SevenNet-0 (machine-learned potential) run on CsTlBr3 (space group Pm-3m, #221) (remark: without LO-TO splitting) finished: highest optical phonon frequency at Γ = 111 cm-1
DFT (LDA) run on rock-salt ZrN (space group Fm-3m), +3% biaxial strain in the (001) plane, other dimensions held finished: lowest zone-center optical phonon frequency (negative if imaginary) = 431.5 cm-1
EAM (force field) run on Ti2TaCo6Al3 (space group Pmm2, #25) finished: lowest zone-center optical phonon frequency (negative if imaginary) = 70.22 cm-1
DFT-r2SCAN run on HfNbTi2O8 (space group Pmmm, #47), -2.4% biaxial strain in the (001) plane finished: average volume per atom = 10.9 Å3/atom
HSE06@PBE run on cubic lanthanum aluminium oxide finished: calculated VBM–CBM gap = 5.21 eV [observed: LaAlO3 (R-3c): band gap 5.6 eV (single crystal, optical measurement)]
GFN1-xTB (tight binding) run on Mo3ReS8 (space group Imm2, #44), +0.5% biaxial strain in the (010) plane (remark: doubtful: it relaxed to a cell whose proportions differ from the given one's by over 8%) finished: DOS within ~0.4 eV of EF = 0.229 states/eV per atom, energy difference ΔE with respect to the unstrained lattice = 0.475 meV per atom, mean in-plane stress σ∥ (positive = tensile) = 0.878 GPa
DFT (LDA) run on mercury(II) sulfide (space group P3_221, #154), on the lattice of HgSe (remark: doubtful: it relaxed to a cell whose proportions differ from the given one's by over 8%; without LO-TO splitting) finished: highest optical phonon frequency at Γ = 304 cm-1 [observed: unstrained HgS (cinnabar, P3121): highest zone-centre phonon 347.6 cm⁻¹ (powder, Raman spectroscopy)]
MACE-MPA-0 (machine-learned potential) run on HfVO4 (space group P2_1, #4) (remark: doubtful) finished: lowest zone-center optical phonon frequency (negative if imaginary) = -43.87 cm-1
PBE+D3(BJ) run on W2Mo2S5Se3 (space group P3m1), -3% biaxial strain in the (0001) plane finished: calculated VBM–CBM gap = 0.53 eV
DFT-PBEsol run on ScGa2Al3N6 (space group P3m1, #156) finished: electron effective mass m* = 1.03 m_0
DFT-r2SCAN run on Mo2PtCo (space group P3m1, #156) finished: magnetic moment per atom = 0.38 μB per atom
DFT-PBEsol run on Sr2CdFeO4 (space group I4/mmm, #139) finished: magnetic moment per atom = 0.40 μB per atom